DFT (r2SCAN) run on Ti2AlC MAX phase (space group P63/mmc) finished: elastic stiffness c33 = 295.0 GPa, elastic stiffness c44 = 119.8 GPa, νH = 0.169, longitudinal wave velocity of the polycrystalline aggregate = 8.810 km s⁻¹, polycrystalline shear wave velocity = 5.559 km s⁻¹, Debye temperature (elastic) = 758.2 K [experiment: Poisson's ratio = 0.19 (polycrystal, ultrasonic speeds of sound), longitudinal speed of sound = 8.525 km/s (polycrystal, ultrasonic speeds of sound), transverse speed of sound = 5.423 km/s (polycrystal, resonant ultrasound spectroscopy), Debye temperature = 741 K (polycrystal, from elastic constants, resonant ultrasound spectroscopy)]